Calculated properties

[PBEsol] CaCdHg6S8 (space group P-42m): CBM effective mass = 0.06 m_0
[PBEsol] Pb2AlNbO6 (space group Amm2) (remark: doubtful): CBM effective mass = 0.83 m_0
[r2SCAN] lead tellurite (space group P2_1/m): CBM effective mass = 1.52 m_0
[PBEsol] Ti2SnSiO8 (space group Pmmm): CBM effective mass = 0.78 m_0
[r2SCAN] TiWO5 (space group C2), lattice fixed to that of HfWO5: CBM effective mass = 1.65 m_0
[PBE] α-Ga4GeO8, under an applied pressure of 12 GPa: CBM effective mass = 0.28 m_0
[GLLB-SC] ordered AlSe0.625S0.375 (space group Pm), (001) in-plane biaxial strain of +0.8% (remark: doubtful): CBM effective mass = 0.50 m_0
[PBEsol] CdZn3S3Te (space group P3m1) (remark: doubtful: the gap is so narrow that the bands may be inverted): CBM effective mass = 0.12 m_0
[PBE+U] Mg2SnSiO6 (space group R3): CBM effective mass = 0.37 m_0
[TPSS] Al3PAs2 (space group Imm2) (remark: doubtful): CBM effective mass = 0.31 m_0
[PBE] ordered Hf0.5Zr0.5O2 (space group C2/m), (010) in-plane biaxial strain of +1%: CBM effective mass = 0.90 m_0
[PBE] low quartz (silica), under an applied pressure of 20 GPa: CBM effective mass = 0.46 m_0; vs experiment: SiO2 (amorphous): electron mass = 0.5 m_e (film, tunnelling effective mass, thermally grown thin oxide, Fowler-Nordheim tunnelling)
[r2SCAN] TiZrO4 (space group R-3m), at 20 GPa (remark: doubtful): CBM effective mass = 1.71 m_0
[r2SCAN] MgPbZn2Te4 (space group P-4m2): CBM effective mass = 0.26 m_0
[PBE+D3(BJ)] WMoS2Se2 (space group Cm), +1.2% [001] uniaxial strain (remark: doubtful): CBM effective mass = 0.62 m_0
[PBEsol] chalcopyrite silver indium sulfide (remark: doubtful: the gap is so narrow that the bands may be inverted): CBM effective mass = 0.06 m_0
[TPSS] Ba2ZrSi2O8 (space group P4bm): CBM effective mass = 0.49 m_0
[PBE] MgCd4ZnTe6 (space group Cm), +1% biaxial strain in the (001) plane: CBM effective mass = 0.08 m_0
[r2SCAN] Mg4GeSiO8 (space group P3m1), lattice fixed to that of Mg4SnSiO8: CBM effective mass = 0.42 m_0
[PBEsol] sodium tetrachloroindate (space group R-3m): CBM effective mass = 0.43 m_0
[SCAN] KCuAgI3 (space group Pmm2): CBM effective mass = 0.23 m_0
[GFN1-xTB (tight binding)] B6N5P (space group R3), (0001) in-plane biaxial strain of -3.6%: CBM effective mass = 0.73 m_0
[PBEsol] ScInAlN3 (space group Imm2), +2.4% [001] uniaxial strain: CBM effective mass = 0.52 m_0
[rev-vdW-DF2] Al2PCl (space group P3m1): CBM effective mass = 0.36 m_0
[r2SCAN] Ag2CO3 (space group P-1), on the lattice of Na2CO3: CBM effective mass = 0.53 m_0
[LDA] bismuth sulfide (space group Pnma), uniaxially strained by +2% along [010], zero transverse strain: CBM effective mass = 0.39 m_0; vs experiment: Bi2S3 (Pnma): electron mass = 0.76 m_e (polycrystal, 3.4e+19 carriers per cm³, 295 K)
[PBE] Mg2ZrSnS6 (space group R3): CBM effective mass = 0.38 m_0
[PW91] PbB2SiO6 (space group R-3): CBM effective mass = 1.38 m_0
[r2SCAN] PbSc2ZrO6 (space group R32): CBM effective mass = 0.76 m_0
[PBE] Pb2ZrTiO6 (space group Pmm2), +1.2% biaxial strain in the (010) plane (remark: doubtful): CBM effective mass = 0.53 m_0
[PBEsol] ordered Hf0.5Ti0.5O2 (space group P2_1/m), lattice fixed to that of HfZrO4: CBM effective mass = 1.14 m_0
[r2SCAN+rVV10] CdZrO2Br2 (space group P4mm), at 4 GPa: CBM effective mass = 0.38 m_0